Simulation summary

Compound & Symmetry & experimental value & Functional & Remark & Result \\
\hline
ZrGeSi & C2/c & - & r2SCAN & - & magnetic moment 0.00 μB/atom \\
Ta3S4 & P63/m & - & r2SCAN+rVV10 & - & formation energy -1.16 eV/atom \\
(11$\bar{2}$4)-oriented CaCuSb surface & P6$_{3}$/mmc & - & r2SCAN & - & ionization potential 3.87 eV \\
AgInSiS4 & I-4 & - & HSE06 & - & least vertical distance from the electrons' band to the next, near its edge, in HSE06, up to 5 eV 1.47 eV \\
Nb$_{3}$N$_{2}$ & R$\bar{3}$c & - & Boltzmann equation in the hybrid HSE06 & - & share of the lattice thermal conductivity that is tunnelling between modes at 300 K by the Boltzmann equation in HSE06 0.16 %; mean width of the phonons, as a share of their frequency, at 300 K by the Boltzmann equation in HSE06 0.13 % \\
(1 3 0)-oriented thorium digermanide surface & Cmcm & - & r2SCAN & - & work function 3.89 eV \\
zircon-type LuVO4 & I41/amd & - & AMSET without the carriers' screening of phonons (r2SCAN's bands fitted to HSE06's, with spin-orbit coupling) & - & mobility of electrons at 900 K by AMSET 2 cm²/(V s); peak power factor with electrons at 900 K by AMSET 2.4 μW/(cm K²); Seebeck coefficient with 10¹⁹ electrons per cm³ at 900 K by AMSET -445 μV/K; peak figure of merit with electrons at 900 K for an assumed lattice 0.18; mobility of electrons at 900 K by AMSET along the second-best axis 2 cm²/(V s); rate at which polar phonons scatter electrons in the pure crystal at 900 K 727.4 per ps \\
Sr$_{3}$LaTa$_{3}$O$_{12}$ & R3m & - & HSE06 & - & volume 13.1 Å³/atom \\
TiSi$_{2}$O$_{6}$ & C2 & - & r2SCAN & - & density 2.59 g/cm³; energy above competing phases 52 meV/atom; cohesive energy 6.50 eV/atom \\
Mn$_{3}$WO$_{6}$ & R$\bar{3}$ & - & harmonic phonons in HSE06 (as a correction to r2SCAN's, with PBEsol+U's Born charges) & - & mean phonon frequency by HSE06 322 cm⁻¹; zero-point energy by HSE06 59.8 meV per atom; lowest phonon among the waves that double the cell (negative if imaginary) by HSE06 31 cm⁻¹; top of the phonon spectrum by HSE06 832 cm⁻¹; root-mean-square displacement of O along one axis at 0 K by HSE06 0.0591 Å; mean force constant of O by HSE06 200 N/m \\
cubic quadruple perovskite PbMn$_{7}$O$_{12}$ & - & - & r2SCAN & - & magnetic moment 1.35 μB/atom \\
Fe$_{4}$Ni$_{3}$ & I4/mmm & - & r2SCAN & - & largest atomic moment 2.94 μB; magnetisation 1.96 T; size of the spin polarisation at Fermi level 56 %; lead of parallel spins over the best other order 33 meV per magnetic atom \\
(02$\bar{2}$1)-oriented Zn$_{3}$Al$_{2}$Te$_{6}$ surface & R3 & - & r2SCAN & - & surface energy 0.41 J/m2 \\
Sr2Al6O11 & Pnnm & - & r2SCAN & - & formation energy -3.33 eV/atom \\
K$_{2}$Er$_{2}$B$_{2}$TeO$_{10}$ & P2$_{1}$/c & - & r2SCAN with the gap of HSE06, with independent particles & - & film's extinction coefficient k at 193 nm 0.29; film's refractive index n at 193 nm 1.96 \\
aluminum orthovanadate & P$\bar{1}$ & - & Boltzmann equation in r2SCAN & - & share of the lattice thermal conductivity that is tunnelling between modes at 300 K by the Boltzmann equation in r2SCAN 8.01 %; ratio of the best direction's lattice thermal conductivity to the worst's at 300 K by the Boltzmann equation in r2SCAN 1.35; lattice thermal conductivity in its worst direction at 300 K by the Boltzmann equation in r2SCAN 6.83 W/(m K); mean width of the phonons, as a share of their frequency, in r2SCAN at 300 K 1.3 %; mean lattice thermal conductivity in r2SCAN at 300 K 8.08 W/(m K) \\
InAl$_{2}$P$_{3}$ & Cc & - & HSE06, with r2SCAN's spin-orbit correction & - & theoretical band gap in the photodiode 2.29 eV \\
(1 0 2)-oriented HoIrSi$_{3}$ surface & I4mm & - & r2SCAN & - & surface energy 1.52 J/m2 \\
BaHgIn & Imm2 & - & r2SCAN+rVV10 & - & volume 31.3 Å³/atom \\
Zr$_{4}$AlN$_{2}$ & P6$_{3}$/mmc & - & r2SCAN & the magnetic order is undecided & largest atomic moment 0.11 μB; magnetisation 0.06 T; size of the spin polarisation at Fermi level 2 %; lead of parallel spins over the best other order 3 meV per magnetic atom \\
rock-salt CdS & Fm-3m & CdS (P63mc): band gap = 2.58 eV (at 1.3 K), density = 4.87 g/cm³ & HSE06 & - & theoretical least direct gap 2.77 eV; density 5.92 g/cm³; energy above competing phases 136 meV/atom \\
Nb$_{2}$Se$_{9}$ & P$\bar{1}$ & - & r2SCAN+rVV10 & - & lattice thermal conductivity in its best direction at 300 K by the Boltzmann equation in r2SCAN 2.91 W/(m K) \\
HfZr$_{2}$N & Cmc2$_{1}$ & - & r2SCAN & - & formation energy -1.04 eV/atom \\
Sc$_{2}$HfSe$_{4}$ & Cmmm & - & r2SCAN & - & volume 22.5 Å³/atom \\